When LaB6 (Pm-3m) is measured, the Young's modulus is 479 GPa (CaB6 type), the Poisson's ratio is 0.2, the C11 is 474 GPa (single crystal, 200 K, ultrasonic) and the C12 is 18 GPa (single crystal, 200 K, ultrasonic). According to SCAN, LaB6 (lanthanum hexaboride) (Pm-3m) has an orientation-averaged shear modulus G of 138 GPa, a Young's modulus (isotropic average) of 330 GPa, an isotropic Poisson ratio ν of 0.198, a C11 of 497 GPa, a C12 of 24.8 GPa and a C13 of 24.8 GPa. In experiments on CaMg2Bi2 (P-3m1), a = 4.724 Å (trigonal CaAl2Si2-type, 300 K, powder XRD). At the r2SCANh level, CaMg2Bi2 (P-3m1) shows a lattice parameter a of 4.746 Å and a length of lattice vector c of 7.702 Å. As measured, ScFe2 (Fd-3m) has a volume of 14.53 Å³/atom (diffraction). According to MACE-MPA-0 (a learned potential that was trained on PBE), at its own relaxed structure and not DFT's, C14 ScFe2 (P63/mmc) has an atomic volume of 14.4 A^3/atom. In experiments on Tl3PS4 (Pnma), the volume is 26.53 Å³/atom (diffraction). According to BLYP, Tl3PS4 (Pnma) (remark: it relaxed far from the starting structure) has an atomic volume of 34.5 A^3/atom. At the GGA-PBE level, BaSi2O5 (Pnma) shows a calculated smallest valence-to-conduction band separation at the same k-point of 4.98 eV. Measurements on LaFeO3 (Pnma) find a formation enthalpy of -1351 kJ/mol (compiled experimental thermochemistry). At the GGA-PBEsol level, orthorhombic LaFeO3 (Pnma) shows an enthalpy of formation of -2.48 eV per atom. At the RPBE level, Ag4V2O7 (silver pyrovanadate) (Pbca) (remark: it relaxed far from the starting structure) shows an atomic volume of 19.6 A^3/atom. At the r2SCAN+D4 level, BiCu3O2(SeO3)2Cl (Pmmn) shows an enthalpy of formation of -0.96 eV per atom. When RbF (Fm-3m) is measured, the formation enthalpy is -557.7 kJ/mol (298 K). At the PET-OMat (a learned potential that was trained on PBE), at its own relaxed structure and not DFT's level, rock-salt RbF (Fm-3m) shows an enthalpy of formation of -2.66 eV per atom. According to BLYP, MnP-type chromium arsenide has an enthalpy of formation of -0.13 eV per atom. According to r2SCAN0, Rb2In2(Te4O10)(TeO3)2 (P-1) has a lattice parameter a of 5.778 Å, a b-axis length of 7.627 Å, a length of lattice vector c of 11.165 Å, an α of 79.13 degrees, a lattice parameter β of 89.45 degrees and a unit cell angle ∠(a, b) of 71.68 degrees. At the HSEsol level, spinel zinc thiochromite (Fd-3m) shows a frequency of the highest optical mode at Γ with LO–TO splitting of 414 cm-1. According to r2SCAN meta-GGA, BaSO4 (barium sulfate) (Pnma) has a high-frequency dielectric constant of 2.73. In experiments on Si2ON2 (Cmc21), the formation enthalpy is -925 kJ/mol (sinoite, 298.15 K). At the MS2 level, sinoite (disilicon dinitride oxide) shows an enthalpy of formation of -1.67 eV per atom. According to revTPSS, NbCo3 (P63mc) has an atomic volume of 11.9 A^3/atom. At the B3LYP level, EuB6 (europium hexaboride) (Pm-3m) shows a calculated band gap of 0.00 eV. At the r2SCAN0 level, skutterudite CeRu4P12 (remark: in its own antiferromagnetic order) shows a net magnetization of 0.00 μB/atom. When CuSbS2 (Pnma) is measured, the volume is 20.70 Å³/atom (diffraction). According to r2SCANh, chalcostibite CuSbS2 (Pnma) has an atomic volume of 21.0 A^3/atom. At the rVV10 level, NaCl-type ytterbium monoselenide shows a C33 of 139 GPa, a C44 of 28.0 GPa and a C66 of 28.0 GPa. In the lab, Cu3SbSe3 (Pnma) shows an optical gap of 0.95 eV (roughly, from a Tauc plot for an indirect gap, at room temperature, by optical absorption, on a powder). At the an optimally tuned hybrid with spin-orbit coupling level, bytízite (Cu3SbSe3) (geometry optimized with r2SCAN) shows a calculated band gap of 1.33 eV. According to BLYP, YbAs (Fm-3m) has a net magnetization of 0.00 μB/atom. According to r2SCAN meta-GGA, double perovskite lanthanum magnesium titanate has a high-frequency dielectric constant of 4.81. As measured, SrMgSnSe4 (Fdd2) has a volume of 28.47 Å³/atom (293 K, diffraction). At the r2SCAN+D3 level, SrMgSnSe4 (Fdd2) shows an atomic volume of 28.6 A^3/atom. Experiment gives CoGa2O4 (spinel, Fd-3m) an optical gap of 3.55 eV (single crystal, ellipsometry). At the G₀W₀@HSE06 with spin-orbit coupling level, CoGa2O4 (Imma) (on the r2SCAN+U structure) shows a calculated band gap of 3.33 eV.